Calculated properties

Pb2HfNbO6 (I4/mmm) by r2SCAN+SOC -> N(E) within ~0.4 eV of EF 0.458 states/eV per atom
CuInS2 (P1) by MACE-MPA-0 (machine-learned potential) -> average volume per atom 22 Å^3/atom; vs observed: CuInS2 (I-42d): volume = 21.22 Å³/atom (diffraction)